Computed values

As measured, undoped TiO2 (phase not stated) has a band gap of 3.03 eV (0 K). Calculations on niobium replacing titanium in tetragonal TiO2 (I4/m) (1 in 12) with GFN1-xTB (tight binding) yield a computed largest Eg near the Fermi energy of 1.748 eV and a computed highest occupied to lowest unoccupied eigenvalue gap of 0.000 eV.
With PBEsol, we obtain for magnesium replacing gallium in tetragonal Ga2AlP3 (I-4m2) (25% Mg) a computed largest Eg near the Fermi energy of 1.391 eV and a computed highest occupied to lowest unoccupied eigenvalue gap of 0.000 eV.
In the lab, undoped CdCr2Se4 (spinel, Fd-3m) shows a band gap of 1.32 eV. Calculations on phosphorus replacing selenium in tetragonal CdCr2Se4 (I4_1/amd) (1 in 16) with RPBE yield a computed largest Eg near the Fermi energy of 0.258 eV and a computed highest occupied to lowest unoccupied eigenvalue gap of 0.000 eV.
Measurements on undoped KO3Cl (P21/m) find a band gap of 8.0 eV (reflection and photoemission yield spectra). With PBE, we obtain for strontium replacing potassium in KO3Cl phase II (R3m) (1 in 7) a computed largest Eg near the Fermi energy of 4.498 eV and a computed highest occupied to lowest unoccupied eigenvalue gap of 0.000 eV.
With SCAN, we obtain for hafnium replacing yttrium in monoclinic Y2Ge2O7 (C2/m) (1 in 6) a computed largest Eg near the Fermi energy of 4.233 eV and a computed highest occupied to lowest unoccupied eigenvalue gap of 0.000 eV.
With PBEsol, we obtain for cubic Ag4OS (P-43m) a computed largest Eg near the Fermi energy of 0.798 eV and a computed highest occupied to lowest unoccupied eigenvalue gap of 0.798 eV.
With PBE0, we obtain for Li2CuO2 (Immm) (remark: doubtful) a computed largest Eg near the Fermi energy of 3.694 eV.
Calculations on tin replacing indium in rhombohedral InAl3O6 (R3) (1 in 4) with LDA yield a computed largest Eg near the Fermi energy of 2.833 eV and a computed highest occupied to lowest unoccupied eigenvalue gap of 0.000 eV.
With PBE+D3(BJ), we obtain for a neutral vacant selenium site in trigonal W2S3Se (P3m1) (24-atom cell) a computed largest Eg near the Fermi energy of 0.443 eV and a computed highest occupied to lowest unoccupied eigenvalue gap of 0.443 eV.
Calculations on F substituting for O (site 2 of 2) in In3GaO6 (R3) (1 in 24) with r2SCAN yield a computed largest Eg near the Fermi energy of 1.517 eV and a computed highest occupied to lowest unoccupied eigenvalue gap of 0.000 eV.
Calculations on silicon replacing boron in a sheet of BSb (1 in 16) with RPBE yield a computed largest Eg near the Fermi energy of 0.295 eV and a computed highest occupied to lowest unoccupied eigenvalue gap of 0.122 eV.
With rSCAN, we obtain for magnesium replacing lithium in orthorhombic LiC (Immm) (under -1.5% of biaxial strain in the (100) plane, 12.5% Mg) a computed largest Eg near the Fermi energy of 3.374 eV and a computed highest occupied to lowest unoccupied eigenvalue gap of 0.000 eV.
In the lab, undoped SiSe2 (phase not stated) shows a band gap of 2.4 eV. Calculations on bromine replacing selenium in monoclinic SiSe2 (C2/c) (1 in 24) with rSCAN yield a computed largest Eg near the Fermi energy of 1.407 eV and a computed highest occupied to lowest unoccupied eigenvalue gap of 0.019 eV.
Calculations on a neutral vacant oxygen site (next to 1 Li and 3 Mn) in rhombohedral Li2MgMn3O8 (R-3m) (28-atom cell) with r2SCAN yield a computed largest Eg near the Fermi energy of 0.491 eV and a computed highest occupied to lowest unoccupied eigenvalue gap of 0.113 eV.
When undoped AlP (F-43m) is measured, the band gap is 2.45 eV (300 K, indirect absorption edge). With PBE+D3(BJ), we obtain for a neutral vacant aluminum site in cubic AlP (32-atom cell) (remark: doubtful: the moment doesn't fit the electron count, so bands are partly filled on this k-mesh) a computed largest Eg near the Fermi energy of 1.138 eV and a computed highest occupied to lowest unoccupied eigenvalue gap of 0.000 eV.
Calculations on a neutral vacant tin site (site 1 of 3) in monoclinic Sn3Ge3N8 (Pm) (28-atom cell) with r2SCAN yield a computed largest Eg near the Fermi energy of 0.535 eV and a computed highest occupied to lowest unoccupied eigenvalue gap of 0.535 eV.